DFT results

Calculations on TiS2 (space group P-3m1) with GFN1-xTB (tight binding) (remark: doubtful: it relaxed to a cell whose proportions differ from the given one's by over 8%) yield a D(E) averaged from about 0.2 eV below to about 0.2 eV above EF of 0.356 states/eV per atom and an avg. Fermi velocity vF of 1.002 10⁵ m/s.
With rigid-ion Morse (force field), we obtain for SnSiO4 (space group Pmn21) an atomic volume of 10.1 Å3/atom.
With GGA-PBE, we obtain for ZrN (space group Fm-3m) (on the lattice of TiN) (remark: without LO-TO splitting) a highest Γ-point phonon frequency of 712 1/cm.
Calculations on the Sc-Zr-Al compound ScZr2Al (space group Fm-3m) with GGA-PBE yield an atomic volume of 21.1 Å3/atom.
With PET-OMat-S (machine-learned potential), we obtain for Nb2Si3C3Sn2 (space group R3m) a lowest optical-branch frequency at the BZ center (negative for an imaginary mode) of -57.99 1/cm.
Calculations on B2 CaCd (space group Pm-3m) with DFT-LDA yield a D(E) averaged from about 0.2 eV below to about 0.2 eV above EF of 0.603 states/eV per atom and an avg. Fermi velocity vF of 7.107 10⁵ m/s.
With PET-MAD-S 1.6 (machine-learned potential), we obtain for TaNbAsP (space group Imm2) an atomic volume of 16.7 Å3/atom.
With r²SCAN, we obtain for a 2D sheet of tin platinum selenide (SnPtSe4) (+0.5% biaxial strain in its plane) a lowest optical-branch frequency at the BZ center (negative for an imaginary mode) of 83.68 1/cm.
Calculations on a 2D sheet of Sn2SeS (on the lattice of Ge2SeS) with DFT-LDA yield a CBM depth below vacuum of 3.42 eV.
Calculations on Li8VO6 (space group R-3) with WC (remark: doubtful) yield a D(E) averaged from about 0.4 eV below to about 0.4 eV above EF of 0.241 states/eV per atom and a spin polarization around the Fermi energy of 99.75 %.
Calculations on omega-Ta (space group P6/mmm) with GGA-PBEsol yield an atomic volume of 18.0 Å3/atom. Experimentally, Ta (P-421m) has a volume of 18.41 Å³/atom (diffraction).
With MACE-MPA-0 (machine-learned potential), we obtain for BNbC2 (space group R3m) (remark: doubtful: it relaxed to a cell whose proportions differ from the given one's by over 8%; without LO-TO splitting) a highest Γ-point phonon frequency of 730 1/cm.
Calculations on TiAl (space group P4/nmm) (+3% uniaxial strain along [110], other dimensions held) with RPBE (remark: doubtful) yield an energy relative to the unstrained structure of 6.602 meV per atom.
With GGA-PBEsol, we obtain for the K-Bi compound K3Bi (space group Fm-3m) (at 2 GPa) a cell length a of 8.189 Å, a crystallographic density Dx of 3.947 g/cm³, a mean nearest-neighbour (NN) spacing of 3.546 Å and a mean distance d_avg of the 8 nearest atoms from the K site of 3.546 Å. Measurements on K3Bi (hexagonal, P63/mmc) at ambient pressure find a density of 2.98 g/cm³ (calculated density).
Calculations on NbTaCN (space group P-6) (-2% uniaxial strain along [0001]) with GGA-PBE yield a mean lateral strain ε_lat of 0.473 %.
Calculations on the Pd-Co compound PdCo3 (space group Pmmm) with PET-OMat-S (machine-learned potential) yield a G_VRH of 83.09 GPa, a Young's modulus E in the Hill approximation of 214.0 GPa, a Hill-averaged Poisson ratio of 0.288, a longitudinal wave velocity of the polycrystalline aggregate of 5.362 km/s, a polycrystalline transverse sound velocity of 2.927 km/s and a Debye temperature derived from elastic moduli of 423.1 K.
Calculations on hexagonal perovskite NiRbCl3 with GGA-PBE yield a calculated energy gap of 1.13 eV.
Calculations on W2SeTe3 (space group Imm2) (Imm2 order with 29% unlike pairs) with r2SCAN+rVV10 (remark: doubtful: it includes the strain energy of another functional's geometry) yield an energy measured from that of the Imm2 ordering with an unlike-pair fraction of 36% of -2.875 meV per atom.
Calculations on barium niobium tin oxide (Ba2NbSnO6) (space group P4/mmm) with MACE-MPA-0 (machine-learned potential) yield an incompressibility of 109 GPa.
Calculations on mercury scandium sulfide (HgSc2S4) (space group P-42m) with DFT-LDA (remark: doubtful: it includes the strain energy of another functional's geometry) yield a formation energy per atom of -1.35 eV atom⁻¹.
Calculations on L12-ordered Au3Cu with r²SCAN (remark: doubtful) yield a D(E) averaged from about 0.2 eV below to about 0.2 eV above EF of 0.244 states/eV per atom and an avg. Fermi velocity vF of 9.587 10⁵ m/s.
With GGA-PBEsol, we obtain for potassium tungsten oxide (K3W4O12) (space group Im-3m) (+2% uniaxial strain along [001]) an atomic volume of 12.5 Å3/atom.
With GGA-PBEsol, we obtain for vacancy-ordered double perovskite SnCs2Cl6 an incompressibility of 11 GPa.
Calculations on niobium phosphide (NbP) (space group P-6m2) with GGA-PBEsol yield a lowest optical-branch frequency at the BZ center (negative for an imaginary mode) of 345.1 1/cm.